Task: estimate the PET-MAD-S 1.6 (machine-learned potential) result for NaCl-type hafnium monocarbide (remark: without LO-TO splitting).
Answer: maximum zone-center phonon frequency (no LO-TO splitting) 411 1/cm

Q: What does PBEsol give for tetragonal In2Sc3La3C2 (P-4m2, tetragonal) (remark: doubtful)?
A: The N(E) within ~0.2 eV of EF is 0.275 states/eV per atom.

Task: estimate the PBE result for SrCaTi2O6 (P4/mmm).
Answer: lattice parameter a 5.536 Å, cell parameter along the c axis 3.912 Å, mass density 4.425 g/cm^3 and mean distance to the closest neighbouring atom 2.118 Å

Q: What does r²SCAN give for rhombohedral ordered InP0.5Sb0.5 (R3m, rhombohedral) (+1.5% uniaxial strain along [0001])?
A: The calculated energy band gap is 0.00 eV.

Q: What does PBE give for gallium(III) arsenide?
A: The Hill shear modulus is 39.74 GPa, the VRH Young's modulus is 98.41 GPa, the C11 is 100.2 GPa, the C12 is 43.89 GPa, the C44 is 50.06 GPa and the Voigt-Reuss-Hill Poisson ratio ν_VRH is 0.238.
When it is measured, the shear modulus is 46.6 GPa, the Young's modulus is 117 GPa, the C11 is 120 GPa, the C12 is 53.8 GPa (zinc blende, 300 K), the C44 is 59 GPa (cubic, single crystal, 298 K, adiabatic) and the Poisson's ratio is 0.29 (sphalerite).

Task: estimate the r²SCAN result for Ti6CN5 (C2/m) (+2.25% biaxial strain in the (100) plane).
Answer: longest N–X distance (X = first-shell neighbor) 2.210 Å and lattice strain perpendicular to the (100) planes -1.296 %

Q: What does PBEsol give for cubic NiKCsF6 (F-43m, cubic)?
A: The heat of formation is -2.23 eV/atom.

Task: estimate the PBEsol result for B20 cobalt monosilicide (+3.6% biaxial strain in the (001) plane).
Answer: mass density 6.543 g/cm^3, mean distance to the closest neighbouring atom 2.280 Å, shortest Co–X distance (X in the first shell) 2.280 Å, longest Co–X distance (X = first-shell neighbor) 2.765 Å and lattice strain perpendicular to the (001) planes -2.467 %
When unstrained CoSi (cubic, P213) is measured, the density is 6.6 g/cm³.